DFT results

MACE-MPA-0 (machine-learned potential) gives NaO$_4$Cl in P4$_2$/nmc an atomic volume of 14.8 A^3/atom. When NaO4Cl (Cmcm) is measured, the volume is 13.58 Å³/atom (diffraction).

MACE-MPA-0 (machine-learned potential) gives LiMgCoPb in F-43m a longitudinal wave speed c$_L$ in a polycrystal of 3.705 km/s, a transverse wave speed c$_T$ in a polycrystalline solid of 2.120 km/s and a θ$_D$ from elastic constants of 274.6 K.

DFT-r2SCAN predicts that NiZn$_2$O$_4$ in Imma (-2.25% biaxial strain in the (010) plane) has an E(ε) − E(0) of 10.59 meV per atom and a half-trace of the in-plane stress tensor (compression negative) of -7.176 GPa.

DFT-r2SCAN predicts that HfZrW$_4$Mo$_2$C$_6$ in Pm has an electronic DOS in a window of about ±0.4 eV centered on the Fermi energy of 0.398 states/eV per atom.

DFT-HSE06 predicts that distrontium iridium tetroxide in P2/m has an E$_f$ of -1.87 eV per atom.

DFT (LDA) gives CeTi$_2$B$_2$ in I4/mmm an electronic DOS in a window of about ±0.2 eV centered on the Fermi energy of 1.290 states/eV per atom.

DFT-HSE06 gives Ba$_6$CaAu in I4/mmm an electronic DOS in a window of about ±0.2 eV centered on the Fermi energy of 1.177 states/eV per atom.

PBEsol+DMFT predicts that ZrCo2In in Fm-3m has a highest long-lived on-site d-electron moment in the paramagnetic (PM) phase of 0.480 Bohr magnetons, a largest instantaneous d-shell magnetic moment of 1.464 Bohr magnetons and a quasiparticle mass renormalization of 1.977.

DFT-r2SCAN gives Mn2Co5 in R-3m a magnetic moment of 2.26 μB/atom.

DFT-PBEsol gives Mg2Cd3Se3Te2 in R3m an E$_f$ of -0.70 eV per atom.

DFT-PBEsol gives L12 Fe3Pt in Pm-3m an electronic DOS in a window of about ±0.2 eV centered on the Fermi energy of 1.124 states/eV per atom, a ⟨v$_F$⟩ of 2.943 10⁵ m/s, a spin polarisation in the vicinity of the Fermi level of -44.03 %, a maximum atom-resolved spin moment of 2.620 Bohr magnetons and a total-energy difference E − E_P2/m of -20.49 meV per atom. When Fe3Pt (Pm-3m) is measured, the ordered moment is 2.7 μB (Cu3Au type, for Fe, 4.2 K, atomically ordered).

DFT-r2SCAN predicts that simple cubic silicon (+0.75% biaxial strain in the (001) plane) has an electronic DOS in a window of about ±0.2 eV centered on the Fermi energy of 0.405 states/eV per atom and a ⟨v$_F$⟩ of 13.61 10⁵ m/s.